Calculated properties

| Crystal | Symmetry | Case | Method | Result | experiment |
|---|---|---|---|---|---|
| Y3InO4Br2 | P4/mmm | - | DFT-HSE06 | calculated bandgap 1.91 eV | - |
| Zr3GeB4 | P-6m2 | spin-orbit: if heavy | DFT-r2SCAN | r2SCAN resistivity of a square wire of width 8 nm at 300 K, including any spin-orbit correction 35.5 micro-ohm cm | - |
| nickel difluoride | Pbcn | - | hybrid HSE06, at 300 K with vibrations | HSE06 volume at 300 K including vibrational effects 11.23 Å^3/atom | NiF2 (P42/mnm): volume = 11.12 Å³/atom (diffraction) |
| PbTiS3 | Pnma | - | DFT-r2SCAN | V/N 22.1 Å^3/atom | - |
| Fe2Al2SiTe2 | P-3m1 | double counting: fixed, bands: r2scan, kelvin: 600, wavelength: 5000 | r2SCAN+DMFT at 600 K with no U on the anions and a fixed double counting | band gap in the paramagnetic state (DMFT optics) 0.0 eV; DMFT reflectance at 5000 nm 75 %; DMFT solar absorptance of a flat surface 66 %; visible light transmittance of a 10 nm metal film (DMFT) 57 % | - |
| LaNiPO | P4/nmm | - | DFT-r2SCAN | enthalpy of formation -2.13 eV/atom | - |
| Na2BaCoO4 | I-42m | temperature: 300 | Boltzmann equation in PET-OMat, on a structure that the potential relaxed and DFT didn't | coherence fraction κC/κL at 300 K (MLIP, BTE) 25.00 %; τ_4ph⁻¹/τ_tot⁻¹ for heat-carrying phonons at T = 300 K (machine-learned potential, Boltzmann equation) 16.0 %; MFP below which phonons contribute 50% of κ_lat at 300 K (ML potential, BTE) 3.6 nm; κL along a at 300 K (MLIP, BTE) 1.64 W/m-K; lattice thermal conductivity along the b axis at 300 K from the Boltzmann transport equation with a machine-learning potential 1.64 W/m-K; lattice thermal conductivity κL in the c direction at 300 K from the phonon BTE with a machine learning interatomic potential 1.10 W/m-K | - |
| chalcopyrite CdGeAs2 | I-42d | start: r²SCAN, carriers: holes | G₀W₀@r2SCAN, with spin-orbit coupling where it matters, at 300 K | DOS mass of holes mdh from G0W0 quasiparticle bands 0.21 m_e | - |